First-principles data

| Formula | Space group | Case | Functional | Remark | V/N [A^3/atom] | expt. |
|---|---|---|---|---|---|---|
| zinc-blende HgSe | - | biaxially strained by +2% in the (110) plane | PET-OMat-S (machine-learned potential) | - | 31.6 | unstrained HgSe (F-43m): volume = 28.15 Å³/atom (diffraction) |
| Al4BP4Sb | No. 160 | at 3 GPa | DFT-HSE06 | - | 19.6 | - |
| Ga3Mo3Nb3TiSc2 | No. 35 | - | PET-OMAD-S (machine-learned potential) | - | 16.6 | - |
| YCsS2 | No. 166 | - | DFT-r2SCAN | - | 29.2 | - |
| WScB2 | No. 38 | - | DFT-PBEsol | - | 11.1 | - |
| InCd2AgS4 | No. 121 | - | DFT-PBEsol | - | 24.3 | - |
| Ga2PN | No. 123 | biaxially strained by -2.4% in the (001) plane | DFT-PBEsol | - | 12.8 | - |
| PdK4P2S8 | No. 2 | - | DFT-r2SCAN | - | 26.4 | - |
| Cu2InLaO4 | No. 164 | - | mBEEF | - | 16.2 | - |
| ordered ZrTaSi0.5Ge0.5 | No. 74 | - | PET-OMAD-S (machine-learned potential) | - | 18.0 | - |
| ordered Sr0.5Ca0.5N2 | No. 5 | uniaxial strain ∥ [010]: +2% | DFT-r2SCAN | - | 14.1 | - |
| rutile CrO2 | - | - | PET-OMat-S (machine-learned potential) | not the ground state | 10.0 | volume = 9.50 Å³/atom (diffraction) |
| In2ScYN4 | No. 111 | - | PET-MAD-S 1.6 (machine-learned potential) | - | 16.0 | - |
| ordered Ge0.5Sn0.5Se | No. 123 | - | SCAN | - | 24.6 | - |
| SrAgGe3 | Fmm2 | - | PET-OMAD-S (machine-learned potential) | - | 21.4 | - |
| ordered Mg0.2Zn0.8Se0.2Te0.8 | No. 44 | - | DFT (LDA) | - | 27.1 | - |
| Ga2AgNaTe4 | No. 82 | - | DFT-HSE06 | - | 32.6 | - |
| Hf5BN4 | No. 87 | - | r²SCAN+rVV10+SOC | - | 11.9 | - |
| PbZr3Ca4O12 | No. 229 | - | r²SCANh | - | 14.0 | - |
| ordered SrZn2Al0.5Ga0.5Ge | No. 38 | - | PET-OMAD-S (machine-learned potential) | - | 19.7 | - |
| Ga2MgSe3Te | No. 1 | uniaxial strain ∥ [010]: +1.5% | DFT (LDA) | - | 25.8 | - |
| Sn3InLa6 | No. 25 | - | PET-MAD-S 1.6 (machine-learned potential) | - | 32.3 | - |
| TiO2(B) | - | uniaxial strain ∥ [010]: +0.5% | DFT-r2SCAN | - | 11.9 | unstrained TiO2 (P42/mnm): volume = 10.41 Å³/atom (diffraction) |
| ordered In0.5Al0.5S | No. 15 | - | SG4 | - | 22.8 | - |
| Al2GaBP4 | No. 25 | - | DFT-PBEsol | - | 17.9 | - |
| In2NiAgAu2 | No. 5 | biaxially strained by +2% in the (010) plane | DFT-r2SCAN | - | 18.6 | - |
| ordered Ga0.5Al0.5As0.75Sb0.25 | No. 38 | - | GFN1-xTB (tight binding) | - | 23.9 | - |
| LaAuO2 | R-3m | - | DFT-PBEsol | - | 18.9 | - |
| TiSi2O6 | No. 162 | - | TM | - | 8.7 | - |
| wolframite-type MoNiO4 | No. 13 | biaxially strained by -2% in the (001) plane | DFT-PBEsol | not the ground state | 10.0 | - |
| RuInNaH6 | No. 149 | - | DFT (LDA) | - | 10.8 | - |
| 1T-HfSe2 | P-3m1 | +1.5% biaxial strain in the (0001) plane | rev-vdW-DF2 | - | 25.4 | - |